crystal; space group; theory; cell volume per atom [Å^3/atom]; expt.
Zr5HfCN5; #8; PET-MAD-S 1.6 (machine-learned potential); 12.2; -
InSbSeTe2; #160; MACE-MPA-0+D3(BJ) (machine-learned potential); 29.0; -
AlAu2Mn; #225; MACE-MPA-0 (machine-learned potential); 16.3; -
In5AlGa2Te8; C2; r2SCAN; 31.8; -
Ga5AlAs4Sb2; #1; PET-OMat-S (machine-learned potential); 25.7; -
Ti3Sr2BaO9; #156; MACE-MPA-0 (machine-learned potential); 12.7; -
AlScN2; #166; PBEsol; 9.8; -
Cd2SeSO8; Pm; LDA; 12.4; -
ZrHfO4; #14; LDA; 12.3; -
PtZrSi2; #31; PET-OMat-S (machine-learned potential); 15.9; -
GaInAl2P4; #111; PBE+D3; 22.1; -
SnMnCu2; #63; MACE-MPA-0 (machine-learned potential); 15.1; SnMnCu2 (Fm-3m): volume 14.72 Å³/atom (diffraction)